Computed values

Q: What does PBE+D4 give for KLi6BiO6 (R-3m) (uniaxial strain ∥ [1-100]: +0.5%)?
A: The CBM effective mass is 0.49 mₑ.

Q: What does DFT (LDA) give for PdPtSe2 (C2/m) (in the PdPtTe2 lattice)?
A: The density of states within about 0.2 eV of the Fermi energy is 0.612 states/eV per atom.

Q: What does r²SCANh give for Hg2Cd2S3Se (P3m1)?
A: The calculated band gap E_g is 0.76 eV.

Q: What does DFT (LDA) give for ordered In0.5Al0.5P0.5Sb0.5 (P3m1) (in the GaAlPSb lattice) (remark: without LO-TO splitting)?
A: The ω_max(Γ) is 408 1/cm.

Task: estimate the optB88-vdW result for ordered InP0.4As0.6 (Imm2) (biaxially strained by +1.5% in the (010) plane).
Answer: calculated band gap E_g 0.00 eV
Experimentally, InP0.4As0.6 (alloy, F-43m) has a band gap of 0.79 eV (film, 77 K, photoluminescence).

Task: estimate the DFT (LDA) result for NbSnS2Se2 (P3m1).
Answer: density of states within about 0.2 eV of the Fermi energy 0.421 states/eV per atom

Task: estimate the DFT-PBEsol result for HfTa3O8 (C2/m).
Answer: density 9.889 g/cm3, mean distance to the closest neighbouring atom 2.026 Å, cell length a 9.805 Å, b lattice parameter 5.965 Å, c 4.877 Å and angle β between the conventional lattice vectors a and c 90.61 deg

Q: What does LAK give for WTiC2 (R-3m) (remark: doubtful: it includes the strain energy of another functional's geometry)?
A: The ΔH_f is -0.43 eV atom⁻¹.